DFT results

CaPbHf2O6 (P4/mmm); DFT (PBE) (remark: doubtful: it includes the strain energy of another functional's geometry); formation energy per atom: -2.86 eV per atom
ordered Sn0.5Ge0.5 (No. 216); SevenNet-0 (machine-learned potential); average volume per atom: 30.0 Å^3/atom
CdI2-type hafnium disulfide; HSEsol; theoretical direct gap Eg,dir: 2.613 eV
Pt3S2Se4 (No. 12), -1.6% (001) biaxial strain; PBE+D3(BJ); average volume per atom: 19.0 Å^3/atom
TaWSi4 (No. 65), uniaxial [001] strain of -2.25%; DFT (PBEsol); electronic density of states near the Fermi level (within about 0.2 eV): 0.242 states/eV per atom; strain energy per atom: 9.985 meV per atom; applied uniaxial stress (σ > 0 for tension): -10.25 GPa
chromium tribromide, nanosheet; optB86b-vdW; EA: 4.83 eV
NbMoS2Se2 (No. 156); PBE+D3(BJ); formation energy per atom: -0.91 eV per atom
Ba2TiSnO6 (No. 38), uniaxial ε_[001] = +2.4%, ε⊥ = 0; rigid-ion Morse (force field) (remark: doubtful); strain energy per atom: 6.575 meV per atom; applied uniaxial stress (σ > 0 for tension): 6.376 GPa
ordered TiSi0.875Ge0.125 (No. 10), uniaxial [100] strain of -1.2%; AM05; electronic density of states near the Fermi level (within about 0.4 eV): 0.609 states/eV per atom
NaAgCl2 (No. 164); WC (remark: doubtful: it includes the strain energy of another functional's geometry); energy per atom referenced to the P3m1 atomic arrangement: -2.470 meV per atom
Ca3CrReSe7 (No. 107); DFT (PBEsol); magnetic moment: 0.29 Bohr magnetons per atom
ordered InP0.8Sb0.2 (No. 119); DFT (PBEsol); unit-cell edge length a: 4.252 Å; length of lattice vector c: 29.97 Å; density: 5.026 g/cm³; mean distance to the closest neighbouring atom: 2.583 Å; min. Sb–1NN distance: 2.758 Å; maximum first-shell bond length around antimony: 2.758 Å
scandium aluminate (No. 161), uniaxial [1-100] strain of +2%; DFT (r2SCAN); average volume per atom: 9.8 Å^3/atom [measured: unstrained ScAlO3 (Pnma): volume 9.30 Å³/atom (293 K, diffraction)]
niobium dioxide (No. 225); vdW-DF2; electronic density of states near the Fermi level (within about 0.2 eV): 1.353 states/eV per atom; ⟨vF⟩: 1.595 10⁵ m/s; relative energy E_rel (reference: C2/m structure): 228.9 meV per atom
ordered Si0.5Ge0.5 (No. 194); DFT (r2SCAN); electronic density of states near the Fermi level (within about 0.2 eV): 0.341 states/eV per atom; ⟨vF⟩: 11.61 10⁵ m/s; VRH shear modulus G: 33.71 GPa; E_Hill: 88.92 GPa; relative energy E_rel (reference: P-3m1 structure): 437.5 meV per atom; VRH Poisson's ratio: 0.319
Y2Sc5GaN8 (No. 123), -2% (001) biaxial strain; SevenNet-l3i5 (machine-learned potential); wavenumber of the lowest-lying optical phonon at the Brillouin zone centre (negative if imaginary): -57.29 cm^-1
Fe6Co5Ni (No. 65), -0.5% (001) biaxial strain; EAM (force field); average volume per atom: 11.4 Å^3/atom
ScTaSbP (No. 187), uniaxial [1-100] strain of -2.4%; DFT (PBE); electronic density of states near the Fermi level (within about 0.2 eV): 0.391 states/eV per atom
cubic zinc sulfide, +1.5% [110]/[001] shear strain; DFT (PBEsol) (remark: without LO-TO splitting); highest optical phonon frequency at Γ: 282 cm^-1 [measured: unstrained ZnS (F-43m): highest zone-centre phonon 278 cm⁻¹ (at 16 K, by Raman scattering)]
ordered Sn0.5Ge0.5C7 (No. 115), -1% (001) biaxial strain; DFT (PBE); unit-cell edge length a: 5.521 Å; length of lattice vector c: 3.967 Å; density: 4.936 g/cm³; mean distance to the closest neighbouring atom: 1.665 Å; min. Sn–1NN distance: 1.940 Å; maximum first-shell bond length around tin: 1.940 Å
SiSn (Cm), -2% uniaxial strain along [010]; SevenNet-l3i5 (machine-learned potential); strain energy per atom: 2.393 meV per atom; applied uniaxial stress (σ > 0 for tension): -1.406 GPa
fluorite-type nickel disilicide, uniaxial ε_[001] = -3%, ε⊥ = 0; GFN1-xTB (tight binding) (remark: without LO-TO splitting); highest optical phonon frequency at Γ: 247 cm^-1
AuPb4 (No. 68), fixed AuSn4 cell; TPSS; electronic density of states near the Fermi level (within about 0.2 eV): 0.458 states/eV per atom
Lu2GaAlS5O (Cm); DFT (PBEsol) (remark: without LO-TO splitting); highest optical phonon frequency at Γ: 548 cm^-1
Pb2HfTiO6 (No. 25), uniaxial ε_[010] = +1.5%, ε⊥ = 0; MACE-MPA-0 (machine-learned potential); strain energy per atom: 2.226 meV per atom; applied uniaxial stress (σ > 0 for tension): 3.343 GPa
B1 indium nitride; DFT (r2SCAN); bulk modulus K: 186 GPa [measured: bulk modulus 170 GPa (rocksalt)]
Fe2PtPdNi8 (No. 10), +3% (001) biaxial strain; DFT (LDA); magnetic moment: 0.97 Bohr magnetons per atom
BiNbSe2Te2 (No. 187); PBE+D3(BJ); average volume per atom: 25.0 Å^3/atom
Ti4Nb2CN5 (No. 164); DFT (r2SCAN); formation energy per atom: -1.53 eV per atom
MgGa2GeN4 (No. 82); PET-OMat-S (machine-learned potential); average volume per atom: 11.9 Å^3/atom
Pb2NbTiO6 (P4mm); DFT (PBE); formation energy per atom: -2.12 eV per atom
GeSi3 (P-4m2), +2.4% biaxial strain in the (100) plane; DFT (PBE); wavenumber of the lowest-lying optical phonon at the Brillouin zone centre (negative if imaginary): 128.6 cm^-1